How well do first-principles methods describe C5H7Cl3N2O (P21/c)?

Volume
- calculated, r2SCAN+rVV10: 11.78 Å³/atom
- measured: 12.31 Å³/atom (153 K, diffraction)